Computed values

* La3Gd5Mg4Ni6 [Cm]: DFT (r2SCAN) average volume per atom 24 Å3/atom
* orthorhombic PtRhGdSi [Cmcm]: DFT (r2SCAN) average volume per atom 18 Å3/atom
* cubic LiPF6 [Fm-3m]: r²SCAN0 average volume per atom 12 Å3/atom
* cubic AlRu2Ce [Fm-3m]: DFT (r2SCAN) average volume per atom 17 Å3/atom
* Cs2KIrF6 [Fm-3m]: DFT (r2SCAN) average volume per atom 19 Å3/atom
* monoclinic Mo5Sm6Te28 [Cm]: DFT (r2SCAN) average volume per atom 30 Å3/atom
* tetragonal BeZn3S4 [I-42m]: r²SCAN+rVV10 average volume per atom 18 Å3/atom
* cubic ZnOs2Mo [Fm-3m], spin polarization neglected: DFT-PBE average volume per atom 15 Å3/atom
* triclinic Mn12CuCl26 [P-1]: r²SCAN+U average volume per atom 23 Å3/atom
* Dion–Jacobson layered perovskite Ta3Ca2RbO10: DFT (r2SCAN) average volume per atom 14 Å3/atom [experiment: volume = 13.99 Å³/atom (diffraction)]
* Ca13Zn6 [Im-3], no spin: DFT (r2SCAN) average volume per atom 33 Å3/atom
* Na2C2 [I41/acd]: DFT (r2SCAN) average volume per atom 18 Å3/atom [experiment: volume = 18.01 Å³/atom (diffraction)]
* ScGeF5 [Ama2]: r²SCAN+rVV10 average volume per atom 16 Å3/atom
* cubic Ga6FeY2 [Fm-3m]: DFT-PBE average volume per atom 18 Å3/atom
* chalcopyrite GaLiSe2: HSEsol average volume per atom 23 Å3/atom [experiment: GaLiSe2 (Pna21): volume = 22.98 Å³/atom (diffraction)]
* monoclinic RbP2N3S [C2/m]: r²SCAN+rVV10 average volume per atom 17 Å3/atom
* RbFeSiO4 [Cm]: r²SCAN+U average volume per atom 17 Å3/atom
* fluorite-type CuAl2 [Fm-3m]: DFT (r2SCAN) average volume per atom 16 Å3/atom [experiment: CuAl2 (I4/mcm): volume = 14.96 Å³/atom (diffraction)]
* cubic Pt6RuMn [Fm-3m]: DFT (r2SCAN) average volume per atom 15 Å3/atom
* Na4SnO4 [I-4]: r²SCAN+rVV10 average volume per atom 19 Å3/atom [experiment: Na4SnO4 (P-1): volume = 15.05 Å³/atom (293 K, diffraction)]
* tetragonal Sn2AuCoZr2 [I-42d]: DFT (r2SCAN) average volume per atom 21 Å3/atom
* delafossite CuFeO2 [R-3m]: r²SCAN+U average volume per atom 11 Å3/atom [experiment: volume = 11.41 Å³/atom (diffraction)]
* orthorhombic TaHfP [Pnma]: DFT (r2SCAN) average volume per atom 17 Å3/atom
* triclinic V3CoO6 [P1]: r²SCAN+U average volume per atom 10 Å3/atom